{"formula": "Cd1 N2 Si1", "sg": "R3m", "xc": "PET-OMat-S+D3(BJ) (machine-learned potential)", "bulk modulus K [GPa]": 145}
{"formula": "B2 MnPd", "xc": "optB88-vdW", "remark": "not the ground state", "net magnetization [μB/atom]": 2.2}
{"formula": "C1 Ge1 Pb2", "sg": "R3m", "xc": "PET-MAD-S 1.6 (machine-learned potential)", "arithmetic mean of the Voigt and Reuss shear moduli [GPa]": 23.12, "aggregate Young's modulus Y (VRH) [GPa]": 60.71, "c11 [GPa]": 84.16, "c12 [GPa]": 37.11, "c13 [GPa]": 37.31, "c33 [GPa]": 95.54}
{"formula": "Al2 O6 Pb1 Zr1", "sg": "P4/mmm", "xc": "DFT-PBEsol", "cell volume per atom [Å^3/atom]": 10}
{"formula": "alpha-Sn", "sg": "Fd-3m", "expt.": "volume 34.19 Å³/atom (diffraction)", "xc": "DFT (LDA)", "cell volume per atom [Å^3/atom]": 33}
{"formula": "Mn3Pb2O9", "sg": "Cc", "xc": "PBE+U", "cell volume per atom [Å^3/atom]": 14}
{"formula": "Cu8 O3 S1", "sg": "P-42m", "case": "ε_[110] = +1%, uniaxial", "xc": "MACE-MPA-0+D3(BJ) (machine-learned potential)", "remark": "doubtful: it relaxed to a cell whose proportions differ from the given one's by over 8%", "strain energy [meV atom⁻¹]": -0.012, "uniaxial stress σ (positive in tension) [GPa]": -0.037}
{"formula": "Ba1 Eu1 O6 V2", "sg": "P4/mmm", "xc": "PET-OMat-S (machine-learned potential)", "lowest q = 0 optical phonon frequency ν_opt (minus sign if imaginary) [cm⁻¹]": -69.81}
{"formula": "As1 Ga6 P4 Sb1", "sg": "Cm", "case": "lattice fixed to that of In6P4SbAs", "xc": "DFT-PBEsol", "mean distance to the closest neighbouring atom [Å]": 2.558, "⟨d⟩ from the Ga site to its 4 NNs [Å]": 2.607}
{"formula": "Sr3VMnO8", "sg": "R3m", "case": "+2% biaxial strain in the (0001) plane", "xc": "DFT-PBEsol", "electron effective mass m* [m0]": 1.79}
{"formula": "O3 Si1 Zn1", "sg": "C2/m", "case": "ε_[010] = +2%, uniaxial", "xc": "rigid-ion Morse (force field)", "remark": "doubtful: it relaxed to a cell whose proportions differ from the given one's by over 8%", "strain energy [meV atom⁻¹]": 2.308, "uniaxial stress σ (positive in tension) [GPa]": 3.422}
{"formula": "Mo1 N2 W1", "sg": "P-3m1", "case": "at 8 GPa", "xc": "DFT-r2SCAN", "electronic density of states near the Fermi level (within about 0.2 eV) [states/eV per atom]": 0.414, "average vF [10⁵ m/s]": 7.791}